## Ge2BiSb3Te8 (space group Cm, No. 8)
PET-OMat-S (machine-learned potential) results
energy of formation: -0.06 eV per atom

## TiZrSiGe (space group P21/m, No. 11)
PET-MAD-S 1.6 (machine-learned potential) results
volume: 16.8 Å³ per atom

## In2Ga2S2TeSe (space group P31m)
PBE+D3(BJ) results
remark: doubtful: the gap is so narrow that the bands may be crossed or inverted
calculated band gap: 0.02 eV

## rutile TiO2, (001) surface, 5.9 Å slab
Buckingham (force field) results
surface energy: 2.33 J/m²
experiment: TiO2 (rutile, P42/mnm): mean surface energy = 2.2 J/m² (anhydrous surface)

## Mn3Zn2Al (space group P4/mmm)
AM05 results
net moment: 1.39 μB per atom

## PtSnS2Se2 (space group Pm, No. 6), atomically thin sheet, 1-layer
PBE+D3(BJ) results
hole mass (harmonic mean over directions): 0.398 m_e

## AuAsP2Se7 (space group C2), sheet, 1 layer
PBE+D3(BJ) results
remark: doubtful
ionization potential: 4.86 eV

## Pt3TeSe5 (space group Cm, No. 8), V(Pt)^0 defect (next to 6 Se), 27-atom supercell, elemental reference states
PET-OMAD-S (machine-learned potential) results
remark: doubtful: it includes the strain energy of another functional's geometry
defect formation energy: 2.06 eV

## CuNi (space group P4/nmm, No. 129), (001) surface, 21.1 Å slab
PBEsol results
net moment: 0.19 μB per atom

## Si2CGe (space group P3m1, No. 156), P(C) defect, 1-in-9 replacement
RPBE results
remark: doubtful: it includes the strain energy of another functional's geometry
substitution energy: -0.96 eV

## PdPtGe2 (space group Pmn21, No. 31)
PET-MAD-S 1.6 (machine-learned potential) results
energy of formation: -0.46 eV per atom

## AlGa2P3 (space group Imm2, No. 44), (100) surface, 11.7 Å slab
PBE results
electron affinity: 4.22 eV

## 2H β-GaSe, atomically thin sheet, N = 3 layers
LDA results
hole mass (harmonic mean over directions): 2.122 m_e

## TiTaSi4 (space group P2/c)
r2SCAN results
density of states within about 0.4 eV of the Fermi level: 0.265 states/eV per atom

## IrO2 (space group P42/mnm, No. 136)
PBEsol results
density of states within about 0.4 eV of the Fermi level: 0.461 states/eV per atom

## Mn8ZrHf3 (space group P3m1, No. 156)
PBEsol results
energy of formation: -0.28 eV per atom

## Ca2NCl (space group P-3m1, No. 164), S(N) defect, 1-in-9 replacement
LDA results
remark: doubtful: it includes the strain energy of another functional's geometry
substitution energy: 0.12 eV

## Al2InP3 (space group P3m1, No. 156), (11-20) surface, 4.0 Å slab
r2SCAN results
surface energy: 0.71 J/m²

## Sn2AuPd2 (space group P3m1, No. 156), (11-20) surface, 6.7 Å slab
PBEsol results
mean distance to the nearest neighbour: 2.683 Å
distance between the film's outermost nuclei: 4.724 Å
shortest distance between two atoms: 2.624 Å

## HfZrS2Te2 (space group Pm), sheet, 2 layers
rev-vdW-DF2 results
remark: doubtful
work function: 4.90 eV

## CaPbB4C4 (space group I422), (100) surface, 5.4 Å film
PBE results
mean distance to the nearest neighbour: 1.682 Å
distance between the film's outermost nuclei: 4.234 Å
shortest distance between two atoms: 1.433 Å

## TaW3 (space group Cmmm), (010) surface, 4.5 Å film
PBEsol results
surface energy: 3.31 J/m²

## PdSe2 (space group Pa-3, No. 205), (001) surface, 12.4 Å slab
optB86b-vdW results
work function: 5.05 eV
experiment: PdSe2 (puckered pentagonal layered, Pbca): work function = 4.88 eV (film, 20 layers, Kelvin probe force microscopy)

## Zn2MgSe3 (space group Imm2, No. 44), (010) surface, 12.2 Å slab
r2SCAN results
electron affinity: 3.79 eV